Calculated properties

trigonal CdZn3S4 (P3m1), +2.25% shear strain between [0001] and [11-20] / HSE06@PBE / theoretical Eg^dir 2.499 eV; vs experimental value: Cd0.25Zn0.75S (alloy, P63mc): band gap 3.2 eV (film, optical absorption)
orthorhombic FeCoNi2 (Pmma) / DFT-PBEsol / enthalpy of formation -0.06 eV/atom
rhombohedral K4PtNi (R-3m) / LDA (VWN) / highest spin magnetic moment among all atomic sites 0.132 Bohr magnetons
wurtzite BeTe, -0.75% biaxial strain in the (0001) plane / PET-OMat-S (machine-learned potential) / cell volume per atom 22.5 Å³/atom